We ran PBEsol on TaLaPb₂O₆ (space group C2/m) and found that its mean atomic volume is 15.3 Å³/atom.
We ran LDA on MoNbS₂Se₂ (space group P3m1) and found that its density of states N(E) averaged over approximately EF ± 0.2 eV is 0.475 states/eV per atom.
When AlGa₂PAs₂ (space group Imm2) is calculated with r²SCAN (remark: doubtful: it includes the strain energy of another functional's geometry), the formation energy is -0.54 eV/atom.
We ran GFN1-xTB (tight binding) on SnGe₃ (space group R3m) (biaxially strained by +1% in the (112̄0) plane) and found that its mean atomic volume is 26.5 Å³/atom.
When Co₂SrAs₂ (space group I4/mmm) is calculated with AM05, the total magnetic moment per atom is 0.23 Bohr magnetons per atom.
We ran r²SCAN on Ga₃PdSm (space group I4̄m2) and found that its density of states N(E) averaged over approximately EF ± 0.2 eV is 0.962 states/eV per atom, its spin polarisation in the vicinity of the Fermi level is 52.89 % and its largest local spin magnetic moment μ_spin is 5.333 μ_B.
When Sn₂PbMgO₆ (space group R3) is calculated with mBJ, the me* is 0.86 m_e.
When TiNbSi4 (space group F222) (+1.5% uniaxial strain along [001], other dimensions held) is calculated with SevenNet-l3i5 (machine-learned potential), the E_strained − E_unstrained is 3.729 meV per atom and the uniaxial tensile stress (negative in compression) is 5.372 GPa.
When LiAgMn2O4 (space group P2/m) is calculated with PBE, the formation energy is -1.40 eV/atom.
We ran PET-OMat-S (machine-learned potential) on Ti₃N₂O₃ (space group Cmc2₁) (biaxially strained by +2.4% in the (001) plane) and found that its mean atomic volume is 12.1 Å³/atom.
We ran PBEsol on Cu2NiSnS4 (space group I-4) (-1.5% biaxial strain in the (001) plane) and found that its mean atomic volume is 18.2 Å³/atom.
When YSc2InN4 (space group I-4m2) is calculated with PBE, the formation energy is -1.25 eV/atom.
When a 2D slab of In₆Te₃SeS₂ is calculated with LDA (remark: doubtful), the electron affinity χ is 4.56 eV.
We ran PBEsol on InGa₃N₄ (space group Pmmm) and found that its mean atomic volume is 10.3 Å³/atom.
When Re2SeTe3 (space group P3m1) is calculated with PBE+D3(BJ), the total magnetic moment per atom is 0.18 Bohr magnetons per atom.
When a 2D slab of In₂TeSe is calculated with PBEsol (remark: doubtful), the electron affinity χ is 4.43 eV.
When marcasite-type RuP₂ (uniaxial strain ε = +3% along [100]) is calculated with MACE-MPA-0+D3(BJ) (machine-learned potential), the wavenumber of the lowest-lying optical phonon at the Brillouin zone centre (negative if imaginary) is 145.4 1/cm.
When Ni₂Pd₂SiGe₃ (space group Pm) (ε_biax = +3% in the (001) plane, all other strains zero) is calculated with r²SCAN, the density of states N(E) averaged over approximately EF ± 0.2 eV is 0.310 states/eV per atom.
When ZrHf₃Si₄S₄ (space group I4mm) is calculated with r²SCAN, the calculated Eg is 0.00 eV.
When rock-salt TaC is calculated with PBE, the mean atomic volume is 11.2 Å³/atom. As measured, it has a volume of 11.04 Å³/atom (diffraction).
We ran HSE06 on ZrHfSrBaO₆ (space group P4₂/m) and found that its calculated Eg is 5.20 eV.
We ran r²SCAN on Co₂IrTi (space group P4/mmm) (biaxially strained by -0.5% in the (110) plane) and found that its mean atomic volume is 12.2 Å³/atom.
We ran PET-OMat-S (machine-learned potential) on MoHfN₂ (space group P6̄m2) (uniaxial strain ε = -0.8% along [11̄00]) and found that its mean atomic volume is 12.6 Å³/atom.
We ran PBE+U on MnAg₂SiO₄ (space group P3̄m1) (biaxially strained by +4.5% in the (0001) plane) and found that its density of states N(E) averaged over approximately EF ± 0.2 eV is 0.200 states/eV per atom, its spin polarisation in the vicinity of the Fermi level is 60.86 % and its largest local spin magnetic moment μ_spin is 3.451 μ_B.